First-principles data

B1 lithium chloride by r2SCAN (remark: doubtful) => volume 16.5 Å³ per atom [lab value: volume = 17.00 Å³/atom (diffraction)]
LiAl (lithium aluminide) [Fd3̄m], lattice fixed to that of LiZn by PBEsol => mean distance to the nearest neighbour 2.622 Å, mean distance from the Al site to its 8 nearest neighbours 2.622 Å
antiperovskite Sr3SnO [Pm-3m] by PET-OMAD-S (machine-learned potential) => Poisson's ratio (Hill average) 0.200, longitudinal speed of sound in a polycrystal 4.375 km/s, transverse speed of sound in a polycrystal 2.678 km/s, elastic Debye temperature 295.7 K
yttrium gallium nitride (YGaN₂) [I4̄2d] by PBEsol (remark: doubtful) => mean electron mass 0.59 electron masses
sodium germanide (NaGe₂) [P3̄m1] by r²SCAN+D3(BJ) => volume 22.8 Å³ per atom
fluorite-type platinum dialuminide by revPBE => density of states within about 0.2 eV of the Fermi level 0.389 states/eV per atom, mean Fermi velocity 9.996 10⁵ m/s
BaBe2N2 [I4/mcm], on the lattice of SrBe2N2 by PBEsol => mean distance to the nearest neighbour 1.871 Å, mean distance from the Ba site to its 16 nearest neighbours 2.844 Å
2H-tin disulfide, ε_biax = +1.5% in the (0001) plane by r²SCAN+rVV10 => computed smallest direct gap 1.991 eV [lab value: unstrained SnS2 (CdI2 type (C6), P-3m1): smallest direct gap = 2.88 eV (direct transition, optical absorption)]